Simulation summary

According to GGA-PBE, monoclinic ZrO2 [P21/c] has a cell volume per atom of 11.9 Å³/atom. When it is measured, the volume is 11.88 Å³/atom (diffraction).

According to rSCAN, B4SbAs3 [P-43m, No. 215] (at the lattice parameters of B4SbP3) has a calculated Eg of 1.07 eV.

At the GGA-PBEsol level, Sn [Imma] shows a cell volume per atom of 26.8 Å³/atom. In the lab, Sn (I41/amd) shows a volume of 27.06 Å³/atom (298 K, diffraction).

According to PET-OMat-S (machine-learned potential), Sc2YGaN4 [Pmmm, No. 47] (remark: without LO-TO splitting) has a highest optical phonon frequency at Γ of 597 1/cm.

According to DFT-LDA, rutile (titanium(IV) oxide) has a calculated minimum direct band gap of 1.811 eV. Measurements on it find a smallest direct gap of 3.2 eV (rutile).

According to HSE06@PBE, wurtzite aluminium nitride [P6_3mc, No. 186] ((0001) plane strained biaxially by +3.6%, remaining dimensions unchanged) has a calculated minimum direct band gap of 4.689 eV. Experiment gives unstrained AlN (wurtzite, P63mc) a band gap of 6.23 eV (direct).

According to GGA-PBE, CsCdF2I [Pmmm, No. 47] (at the lattice parameters of CsPbF2I) (remark: doubtful) has a harmonic mean of the directional hole effective masses of 1.520 m₀.

At the SevenNet-l3i5 (machine-learned potential) level, BaTi2HfO6 [R32] (remark: without LO-TO splitting) shows a highest optical phonon frequency at Γ of 559 1/cm.